{"formula": "sodium molybdate", "sg": "#227", "xc": "hybrid DFT (HSE06)", "theoretical least direct gap [eV]": 6.00, "experimental value": "optical gap 4.57 eV (absorption edge from [F(R)hv]^2 plot, UV-Vis diffuse reflectance)"}
{"formula": "orthorhombic LuAP", "xc": "hybrid DFT (HSE06)", "theoretical least direct gap [eV]": 7.74, "density [g/cm³]": 8.36, "experimental value": "density 8.34 g/cm³ (perovskite, single crystal)"}
{"formula": "BiMnF8", "sg": "#44", "xc": "r²SCAN+U+rVV10", "theoretical least direct gap [eV]": 0.99}
{"formula": "ruthenium tetraphosphide", "sg": "#2", "xc": "hybrid DFT (HSE06)", "theoretical least direct gap [eV]": 2.02, "experimental value": "RuP4 (r, CdP4 type, P21/c): band gap 0.38 eV (powder, 300 to 500 K, thermal gap, twice the resistivity activation energy, resistivity vs temperature)"}
{"formula": "thallium(I) fluoride", "sg": "#198", "xc": "hybrid DFT (HSE06)", "theoretical least direct gap [eV]": 3.76}
{"formula": "LaSbSiO6", "sg": "#163", "xc": "hybrid DFT (HSE06)", "theoretical least direct gap [eV]": 5.94}
{"formula": "BiCmCl6", "sg": "#147", "xc": "hybrid DFT (HSE06)", "theoretical least direct gap [eV]": 4.78}
{"formula": "CoFeSiO4", "sg": "#74", "xc": "r²SCAN+U", "theoretical least direct gap [eV]": 1.69}
{"formula": "beta-iron tetraphosphide", "xc": "hybrid DFT (HSE06)", "theoretical least direct gap [eV]": 1.85, "experimental value": "FeP4 (monoclinic, P21/c): band gap 0.32 eV (300 K, thermal gap, twice the resistivity activation energy, resistivity vs temperature)"}
{"formula": "lanthanum oxytelluride", "sg": "#139", "xc": "hybrid DFT (HSE06)", "theoretical least direct gap [eV]": 3.05}
{"formula": "antiferrodistortive STO", "xc": "r²SCANh", "theoretical least direct gap [eV]": 3.16, "density [g/cm³]": 5.16, "energy above competing phases [meV/atom]": -48, "experimental value": "band gap 3.2 eV (single crystal, 4.2 K, spectroscopic ellipsometry); SrTiO3 (tausonite, cubic perovskite, Pm-3m): density 5.12 g/cm³"}
{"formula": "NaAgF2", "sg": "#227", "xc": "hybrid DFT (HSE06)", "theoretical least direct gap [eV]": 3.39}
{"formula": "HgZn2Cl6", "sg": "#12", "xc": "hybrid DFT (HSE06)", "theoretical least direct gap [eV]": 3.48}
{"formula": "LaYO2(C2O4)", "sg": "Fmm2", "xc": "hybrid DFT (HSE06)", "theoretical least direct gap [eV]": 4.96, "density [g/cm³]": 4.20, "energy above competing phases [meV/atom]": 184}
{"formula": "RbCrCl3", "sg": "#74", "xc": "r²SCAN+U+rVV10", "theoretical least direct gap [eV]": 1.32}
{"formula": "Sc3V2F15", "sg": "#38", "xc": "r²SCAN+U", "theoretical least direct gap [eV]": 1.83}
{"formula": "Cs2PdBiAs", "sg": "#40", "xc": "hybrid DFT (HSE06)", "theoretical least direct gap [eV]": 1.45}
{"formula": "Cs2K2BeP2", "sg": "#166", "xc": "hybrid DFT (HSE06)", "theoretical least direct gap [eV]": 2.25}
{"formula": "BaWO4", "sg": "P6222", "xc": "hybrid DFT (HSE06)", "theoretical least direct gap [eV]": 6.32}
{"formula": "Ni2FeO2(BO3)", "sg": "Pbam", "xc": "r²SCAN+U", "theoretical least direct gap [eV]": 1.93}
{"formula": "KNaZnO2", "sg": "#15", "xc": "hybrid DFT (HSE06)", "theoretical least direct gap [eV]": 3.45}
{"formula": "Ba4In2O5Cl4", "sg": "#123", "xc": "hybrid DFT (HSE06)", "theoretical least direct gap [eV]": 3.67}
{"formula": "LuHf2TaO8", "sg": "#3", "xc": "DFT (r2SCAN)", "theoretical least direct gap [eV]": 4.79}
{"formula": "Ca3CdO4", "sg": "#65", "xc": "hybrid DFT (HSE06)", "theoretical least direct gap [eV]": 4.48}
{"formula": "potassium metaborate", "sg": "#122", "xc": "hybrid DFT (HSE06)", "theoretical least direct gap [eV]": 8.30, "density [g/cm³]": 3.41, "energy above competing phases [meV/atom]": 258, "experimental value": "KBO2 (R-3c): density 2.3 g/cm³ (298 K)"}
{"formula": "Zr2TiSe2S4", "sg": "P-3m1", "xc": "hybrid DFT (HSE06)", "theoretical least direct gap [eV]": 0.79}
{"formula": "MnZn2P2", "sg": "#43", "xc": "r²SCAN+rVV10", "theoretical least direct gap [eV]": 1.05}
{"formula": "SbAsTe3", "sg": "R3m", "xc": "hybrid DFT (HSE06)", "theoretical least direct gap [eV]": 0.51}
{"formula": "Ra3CoO5", "sg": "#161", "xc": "r²SCAN+U", "theoretical least direct gap [eV]": 1.16}
{"formula": "Mn ferrite", "sg": "#160", "xc": "r²SCAN+U", "theoretical least direct gap [eV]": 1.29}
{"formula": "Ni2O(OH)3", "sg": "#12", "xc": "DFT (r2SCAN)", "theoretical least direct gap [eV]": 0.43}
{"formula": "RbCl2", "sg": "#139", "xc": "hybrid DFT (HSE06)", "theoretical least direct gap [eV]": 3.50}